Simulation summary

DFT-LDA gives Sc$_3$RuC$_4$ in Immm, #71 an average DOS within approximately ±0.2 eV of the Fermi level of 0.342 states/eV per atom. DFT (PBEsol) gives WVO$_4$ in I-4m2, #119 (under 5 GPa) an average DOS within approximately ±0.2 eV of the Fermi level of 0.321 states/eV per atom. revPBE+D3(BJ) gives AuSn$_2$Sb$_2$ in P-3m1, #164 (under 2 GPa) an average DOS within approximately ±0.2 eV of the Fermi level of 0.512 states/eV per atom. DFT (PBEsol) predicts that WC-type NbN in P-6m2 has an average DOS within approximately ±0.2 eV of the Fermi level of 0.119 states/eV per atom. When PdFe (P4/mmm) is measured, the ordered moment is 3.01 μB (powder, for Fe, neutron diffraction at room temperature). DFT (PBE) gives PdFe in P-6m2, #187 an average DOS within approximately ±0.2 eV of the Fermi level of 0.878 states/eV per atom, a ⟨v$_F$⟩ of 3.465 10⁵ m/s, a spin polarisation in the vicinity of the Fermi level of -68.36 % and a largest local magnetic moment (spin contribution) of 2.816 μB. DFT (PBE) predicts that HfZrSnS$_6$ in P3m1, #156 (under 4 GPa) has an average DOS within approximately ±0.2 eV of the Fermi level of 0.410 states/eV per atom. DFT-LDA predicts that BeFeNi$_2$ in P4/mmm, #123 has an average DOS within approximately ±0.2 eV of the Fermi level of 0.580 states/eV per atom, a spin polarisation in the vicinity of the Fermi level of -27.65 % and a largest local magnetic moment (spin contribution) of 2.455 μB. DFT-LDA gives BiVS$_4$ in P-6m2, #187 an average DOS within approximately ±0.2 eV of the Fermi level of 0.840 states/eV per atom, a spin polarisation in the vicinity of the Fermi level of -21.41 % and a largest local magnetic moment (spin contribution) of 0.407 μB. revPBE gives MnP-type platinum monosilicide an average DOS within approximately ±0.2 eV of the Fermi level of 0.233 states/eV per atom. DFT (PBE) predicts that HfWTe$_8$ in P422, #89 has an average DOS within approximately ±0.2 eV of the Fermi level of 0.281 states/eV per atom. DFT (PBE) predicts that ScPdC2 in P4/nmm has an average DOS within approximately ±0.2 eV of the Fermi level of 0.389 states/eV per atom. DFT (PBEsol) gives YSbTeSe in R3m, #160 (at the lattice parameters of YBiTeSe) an average DOS within approximately ±0.2 eV of the Fermi level of 0.506 states/eV per atom and a ⟨v$_F$⟩ of 4.034 10⁵ m/s.